Calculated properties

Formula; Symmetry; Method; r2SCAN high-frequency relative permittivity; experimental value
LiSi5BO12; #1; r2SCAN meta-GGA; 1.80; -
lithium scandium oxide (LiScO2); #141; r2SCAN meta-GGA; 3.94; -
BaTa2V2O11; R-3m; r2SCAN meta-GGA; 4.08; -
RbScO2; P63/mmc; r2SCAN meta-GGA; 3.76; -
rubidium aluminium tungstate (RbAlW2O8); #164; r2SCAN meta-GGA; 2.74; -
B1 lithium chloride; -; r2SCAN meta-GGA; 2.82; electronic permittivity 2.78
cubic perovskite caesium magnesium chloride; -; r2SCAN meta-GGA; 2.89; -
Cs4Mo3O10(OH)2; #1; r2SCAN meta-GGA; 2.69; -
BaAl2Se4; #66; r2SCAN meta-GGA; 4.68; -
Pb3O2I2; #12; r2SCAN meta-GGA; 6.13; -
ThNBr; P4/nmm; r2SCAN meta-GGA; 5.71; -
SrBiO2I; #65; r2SCAN meta-GGA; 4.49; -
MgCdSiSe4; I-4; r2SCAN meta-GGA; 5.74; -
SrLaAlO4; Cmcm; r2SCAN meta-GGA; 4.03; SrLaAlO4 (tetragonal, I4/mmm): electronic permittivity 4.2 (along c, infrared reflectance)
B3 beryllium telluride; -; r2SCAN meta-GGA; 6.90; electronic permittivity 7 (zinc blende, 298 K, infrared reflection)
CaYCuBr6; #5; r2SCAN meta-GGA; 3.44; -
potassium magnesium trichloride (KMgCl3); #221; r2SCAN meta-GGA; 2.66; -
MgZnS2; I-42d; r2SCAN meta-GGA; 4.51; -
phase III anhydrous sodium sulfate; -; r2SCAN meta-GGA; 2.22; -
SiAs2O7; #176; r2SCAN meta-GGA; 2.90; -
Li2ZnCl4; I-42m; r2SCAN meta-GGA; 2.54; -
caustic soda (NaOH); #36; r2SCAN meta-GGA; 2.31; -
YScO2Te; #63; r2SCAN meta-GGA; 7.17; -
Be9Te6Se2Br2; Pmm2; r2SCAN meta-GGA; 5.79; -
rosiaite-type lead metaantimonate; -; r2SCAN meta-GGA; 4.08; -
CaP2SO9; #4; r2SCAN meta-GGA; 2.47; -
spinel zinc aluminum sulfide; -; r2SCAN meta-GGA; 5.81; -
PbTa2O6; C2/c; r2SCAN meta-GGA; 5.30; -
LiGeBr3; #148; r2SCAN meta-GGA; 4.54; -
calcium ferrite-type NaScHfO4; -; r2SCAN meta-GGA; 3.83; -
alpha-lithium metaaluminate; #166; r2SCAN meta-GGA; 2.91; -
Ag2Si2O5; Ccc2; r2SCAN meta-GGA; 3.09; -